Computed values

Compound  Symmetry  expt.  Functional  Remark  ω$_{max}$(Γ) [1/cm]
PdKRbTe$_{2}$  Imm2  -  r2SCAN+rVV10  without LO-TO splitting  196
NbNS  P2$_{1}$/m  -  r2SCAN+rVV10  without LO-TO splitting  685
LiSrBr3  P63/mmc  -  r²SCAN  without LO-TO splitting  232
BiAl(BO3)2  R-3  -  r²SCAN  without LO-TO splitting  1264
MoTeO$_{6}$  Pc  -  r²SCAN  without LO-TO splitting  1036
TaLi$_{4}$As$_{3}$  Ibca  -  r²SCAN  without LO-TO splitting  411
TaRbB$_{2}$O$_{6}$  Cm  -  r²SCAN  without LO-TO splitting  1379
BaN$_{3}$Cl  P2$_{1}$/m  -  r2SCAN+rVV10  without LO-TO splitting  2143
Re$_{2}$TlNaO$_{8}$  P-3m1  -  r2SCAN+rVV10  without LO-TO splitting  1014
Cs2PbHgI6  I4/m  -  r2SCAN+rVV10  without LO-TO splitting  122
Al$_{2}$VO$_{8}$P  P1  -  r²SCAN  without LO-TO splitting  1185
Nd2TiN2S2  Fmm2  -  r²SCAN  without LO-TO splitting  544
KLiN$_{2}$O$_{6}$  P-4  -  r²SCAN  without LO-TO splitting  1444
TaHoBa$_{2}$O$_{6}$  I4/m  -  r²SCAN  without LO-TO splitting  822
CsBi2CuS4  Cmc21  -  r2SCAN+rVV10  without LO-TO splitting  307
SnTl$_{2}$Sb$_{2}$Se$_{6}$  P-3  -  r2SCAN+rVV10  without LO-TO splitting  234
α-TeO$_{2}$  -  highest zone-centre phonon 786 cm⁻¹ (at 85 K, by Raman scattering, on a single crystal)  r2SCAN+rVV10  without LO-TO splitting  776
delta-AlO$_{2}$H  Pmn2$_{1}$  AlO2H (boehmite, orthorhombic, Cmc21): highest zone-centre phonon 3290 cm⁻¹ (powder, 300 K, FTIR)  r²SCAN  without LO-TO splitting  2670
Sn$_{3}$TeI$_{2}$Br$_{2}$  P-3m1  -  r2SCAN+rVV10  without LO-TO splitting  155
ZrRb$_{2}$Br$_{2}$Cl$_{4}$  I4/m  -  r2SCAN+rVV10  without LO-TO splitting  312
farringtonite Mg$_{3}$P$_{2}$O$_{8}$  -  -  r²SCAN  without LO-TO splitting  1146
RbLiHfTe3  Pnma  -  r²SCAN  without LO-TO splitting  360
RbKO  F-43m  -  GGA-PBEsol  without LO-TO splitting  188
cubic SrZrO3  Pm-3m  -  r²SCAN  without LO-TO splitting  567
NdTaO4  Cmc21  -  r²SCAN  without LO-TO splitting  830
MoKO$_{3}$F  P-6m2  -  HSE  without LO-TO splitting  968
Mo$_{2}$HfO$_{8}$  P2$_{1}$3  -  r²SCAN  without LO-TO splitting  1022
ScOI  P2$_{1}$/c  -  r²SCAN  without LO-TO splitting  549
Na3PO4  P213  -  r²SCAN  without LO-TO splitting  1112
Li$_{2}$B$_{4}$O$_{7}$  I4$_{1}$cd  highest zone-centre phonon 1428 cm⁻¹ (Raman scattering)  r2SCAN+rVV10  without LO-TO splitting  1512
W$_{2}$LaCsO$_{8}$  R-3  -  r²SCAN  without LO-TO splitting  979
BaNaH$_{3}$  R-3c  -  r²SCAN  without LO-TO splitting  1148